Computed values

| Formula | Symmetry | lab value | Method | ΔEf [eV/atom] |
|---|---|---|---|---|
| cristobalite-type BPO4 | I-4 | - | r2SCANh | -2.5 |
| ferroelectric Sn₂P₂S₆ | - | - | optB86b-vdW | -0.4 |
| pyrite-type RuS₂ | - | formation enthalpy = -206 kJ/mol | revPBE+D3 | -0.8 |
| cubic Cu₃N | - | formation enthalpy = 17.78 kcal/mol, or 0.1928 eV/atom (298 K) | r2SCAN | 0.3 |